Calculated properties

HSE06 gives SnPbSeTe [C2] an average volume per atom of 31.6 Å³ per atom.
r2SCAN gives Ti2SiGeO8 [I-4m2] an average volume per atom of 10.1 Å³ per atom.
PBEsol predicts that CsNaO [P4/nmm, No. 129] has an average volume per atom of 21.1 Å³ per atom.
r2SCAN predicts that Ta2Li [P2_1/m, No. 11] has an average volume per atom of 18.0 Å³ per atom.
HSE06 gives iron monoboride [P-6m2, No. 187] an average volume per atom of 7.8 Å³ per atom. Measurements on FeB (Pnma) find a volume of 8.23 Å³/atom (300 K, diffraction).
r²SCAN+D3(BJ)-ATM+SOC predicts that IrAlO4 [I4_1md, No. 109] has an average volume per atom of 9.7 Å³ per atom.
PBEsol gives Sc2Se [P63mc] an average volume per atom of 21.8 Å³ per atom.
rVV10 gives SrPb2O2F2 [C2/m, No. 12] an average volume per atom of 19.8 Å³ per atom.
LDA predicts that ScAlN2 [P-4m2, No. 115] (pressurized to 4.5 GPa) has an average volume per atom of 11.7 Å³ per atom.
SOGGA11 predicts that Ga2AlNAs2 [I-4m2, No. 119] has an average volume per atom of 18.4 Å³ per atom.
PBEsol predicts that In4AlGaP2As4 [Cm] (+0.75% biaxial strain in the (001) plane) has an average volume per atom of 25.7 Å³ per atom.
r²SCAN+rVV10 predicts that KRbLaYTeS3 [Pm] has an average volume per atom of 30.4 Å³ per atom.
r²SCAN-L predicts that Al2C [P-3m1, No. 164] has an average volume per atom of 12.1 Å³ per atom.
mBEEF predicts that alpha-cobalt [P6_3/mmc, No. 194] has an average volume per atom of 10.5 Å³ per atom. When it is measured, the volume is 11.08 Å³/atom (diffraction).
PET-OMAD-S (machine-learned potential) gives RuSn2 [I4/mcm, No. 140] (ε_biax = +1% in the (110) plane) an average volume per atom of 19.4 Å³ per atom. When unstrained RuSn2 (I4/mcm) is measured, the volume is 19.37 Å³/atom (diffraction).
r²SCAN+SOC gives WTa2Mo3 [Cmm2] an average volume per atom of 16.4 Å³ per atom.
PET-OMat-S (machine-learned potential) predicts that Ti2In [Cmcm, No. 63] (ε_biax = -2.25% in the (001) plane) has an average volume per atom of 18.1 Å³ per atom.
mBEEF predicts that Sr2Au2ZnSi5 [Amm2] (+1% uniaxial strain along [100]) has an average volume per atom of 19.6 Å³ per atom.
PBEsol predicts that MnCu [P4/mmm] has an average volume per atom of 11.7 Å³ per atom.
SG4 predicts that TaAl2Cu [P4/mmm, No. 123] has an average volume per atom of 14.6 Å³ per atom.
GAM predicts that Ti6Si2C [P-62m, No. 189] has an average volume per atom of 13.6 Å³ per atom.
HSEsol predicts that Mo2Sn3Sb [Fmm2, No. 42] has an average volume per atom of 19.9 Å³ per atom.
SG4 gives Zr2Pt2GaAl [P-6m2, No. 187] an average volume per atom of 16.8 Å³ per atom.
r2SCAN gives Mg2CdZnS4 [I-42m] an average volume per atom of 22.5 Å³ per atom.
PBEsol gives zinc-blende cadmium telluride [F-43m, No. 216] an average volume per atom of 34.2 Å³ per atom. Experimentally, it has a volume of 34.01 Å³/atom (diffraction).
HSE06 predicts that TaGeSe2 [P-6m2, No. 187] has an average volume per atom of 21.8 Å³ per atom.
PBEsol predicts that YSc5N4 [C2/m, No. 12] has an average volume per atom of 14.5 Å³ per atom.
r²SCAN+D3(BJ)-ATM gives Y2SiMoO8 [I-4, No. 82] (ε_biax = +2.4% in the (001) plane) an average volume per atom of 11.9 Å³ per atom.
CAM-B3LYP gives MgZn2S3 [P3m1, No. 156] an average volume per atom of 20.9 Å³ per atom.
PBEsol gives Rb2TeS2 [Cmc2_1, No. 36] (ε_biax = +3% in the (001) plane) an average volume per atom of 32.2 Å³ per atom.
rMS-RPBEl gives MgRh2Si [Fm-3m, No. 225] an average volume per atom of 13.3 Å³ per atom.
PBEsol gives Si4GeSn3 [P2, No. 3] an average volume per atom of 25.3 Å³ per atom.